Task: estimate the PET-MAD-S 1.6 (machine-learned potential) result for Sr3MgPtO6 [R-3c] (+1.6% uniaxial strain along [1-100]).
Answer: V/N 13.7 Å³/atom
When unstrained Sr3MgPtO6 (R-3c) is measured, the volume is 13.56 Å³/atom (293 K, diffraction).

Q: What does r²SCAN give for RuMoN2 [R-3m] (at 4 GPa)?
A: The change in cell volume is -1.155 %.

Q: What does GGA-PBE give for a sheet of Bi2Se3?
A: The ΔHf is -0.38 eV atom⁻¹.

Q: What does HSE06 give for an atomically thin sheet of ordered MoSe0.5Te1.5 (+1% uniaxial strain along a shortest lattice vector, other dimensions held)?
A: The calculated minimum direct energy gap is 1.597 eV.

Task: estimate the r²SCAN result for cubic niobium monocarbide.
Answer: DOS within ~0.2 eV of EF 0.352 states/eV per atom and Fermi velocity averaged over the Fermi surface 8.441 10⁵ m/s

Q: What does WC+SOC give for WSi [P-6m2]?
A: The DOS within ~0.2 eV of EF is 0.321 states/eV per atom and the Fermi velocity averaged over the Fermi surface is 4.588 10⁵ m/s.

Task: estimate the EAM (force field) result for FePtNi6 [P4/mmm] (+1.5% uniaxial strain along [001]).
Answer: V/N 11.2 Å³/atom

Task: estimate the PBE+D3(BJ) result for Se (selenium) [P3_121] (+1.2% biaxial strain in the (0001) plane).
Answer: V/N 24.6 Å³/atom
As measured, unstrained Se (P3221) has a volume of 27.10 Å³/atom (diffraction).

Q: What does GFN1-xTB (tight binding) give for GeSi11 [Cm]?
A: The calculated minimum direct energy gap is 0.784 eV.

Q: What does HSE06 give for Sc4YInN6 [Pm]?
A: The calculated band-gap energy is 1.56 eV.

Task: estimate the MACE-MPA-0+D3(BJ) (machine-learned potential) result for ordered In0.5Ga0.5S [P-6m2] (+4.5% biaxial strain in the (0001) plane).
Answer: min. optical phonon freq. at Γ (imag. as negative) 25.08 cm⁻¹

Task: estimate the PBEsol+D3(BJ) result for SiSe2 (silicon diselenide) [Ibam].
Answer: calculated minimum direct energy gap 1.653 eV

Task: estimate the HSE06 result for GeSbCl [P3m1] (on the lattice of SnSbCl).
Answer: calculated band-gap energy 0.00 eV

Q: What does LDA give for 2H-WTe2 [P63/mmc]?
A: The calculated band-gap energy is 0.79 eV.
In experiments on WTe2 (Pmn21), the band gap is 0.07 eV (nanostructure, 1 layer, micro-focus laser ARPES at 30-40 K).

Task: estimate the GGA-PBE result for CuInF4 [Cmmm].
Answer: largest on-site spin moment 0.141 μ_B

Q: What does GGA-PBEsol give for an atomically thin sheet of GeInSbSe4?
A: The calculated minimum direct energy gap is 0.632 eV.

Task: estimate the HSE06 result for an atomically thin sheet of BiSb3Se2Te4.
Answer: calculated minimum direct energy gap 1.317 eV

Q: What does HSE06 give for ordered Ga0.5Al1.5O3 [R3]?
A: The calculated minimum direct energy gap is 6.463 eV.
As measured, Ga0.5Al1.5O3 (alloy, R-3c) has a band gap of 7.88 eV (film, XPS energy-loss onset).

Q: What does GGA-PBEsol give for La4Y2O9 [R3] (-1% biaxial strain in the (0001) plane)?
A: The min. optical phonon freq. at Γ (imag. as negative) is 89.83 cm⁻¹.

Task: estimate the GGA-PBEsol result for RbVBr3 [P63/mmc] (remark: doubtful: the run may have ended in a false, metastable or unconverged electronic or spin state).
Answer: V/N 27.5 Å³/atom
When it is measured, the volume is 29.85 Å³/atom (diffraction).

Q: What does MACE-MPA-0 (machine-learned potential) give for NiSn3P4 [I-42m]?
A: The elastic tensor component C44 is 19.06 GPa.

Task: estimate the GGA-PBEsol result for CdZn2Se3 [P3m1].
Answer: V/N 24.7 Å³/atom

Task: estimate the MACE-MPA-0 (machine-learned potential) result for Mo4InS8 [F-43m] (remark: without LO-TO splitting).
Answer: highest-frequency Γ mode without LO–TO splitting 413 cm⁻¹

Q: What does AM05 give for rock-salt magnesium telluride?
A: The hole eff. mass (directional harmonic avg.) is 0.435 m₀.

Q: What does RPBE give for W2MoSi6 [C222] (-2% biaxial strain in the (001) plane)?
A: The V/N is 13.3 Å³/atom.

Task: estimate the LDA result for ordered CdSe0.5Te0.5 [R-3m].
Answer: DOS within ~0.2 eV of EF 0.335 states/eV per atom and Fermi velocity averaged over the Fermi surface 4.892 10⁵ m/s

Q: What does rigid-ion Morse (force field) give for ordered BaZr0.5Ti0.5O3 [Pmm2]?
A: The ΔE relative to P4/mmm is 0.00 meV atom⁻¹.

Q: What does LDA give for RbInS2 [I-42d]?
A: The effective mass of electrons is 0.30 m₀.

Q: What does GGA-PBEsol give for 4H-germanium (-2% biaxial strain in the (0001) plane)?
A: The cell length a is 3.937 angstrom, the c-axis length is 13.25 angstrom, the volumetric mass density is 5.426 g/cm^3, the avg. NN distance rNN is 2.428 angstrom, the smallest first-neighbour distance of germanium is 2.428 angstrom and the longest Ge bond length in the first coordination shell is 2.470 angstrom.
In experiments on unstrained Ge (4-layer polytype, P63/mmc), a = 3.99, c = 13.107 Å (powder X-ray diffraction refinement). In experiments on unstrained Ge (fcc, Fd-3m), the density is 5.32 g/cm³ (293 K).

Task: estimate the PBE+D3(BJ) result for ordered AlSe0.5S0.5 [R3m] (+2.4% biaxial strain in the (0001) plane).
Answer: hole eff. mass (directional harmonic avg.) 0.485 m₀, strain energy 9.506 meV atom⁻¹ and average in-plane stress (tensile positive) 2.723 GPa

Task: estimate the GFN1-xTB (tight binding) result for ordered WSe1.75Te0.25 [Cm] (-1.2% biaxial strain in the (100) plane).
Answer: V/N 18.5 Å³/atom

Q: What does GGA-PBEsol give for ordered Ba3Si0.5Ge0.5O5 [I-42m] (+1% biaxial strain in the (110) plane, other dimensions held)?
A: The effective mass of electrons is 0.47 m₀.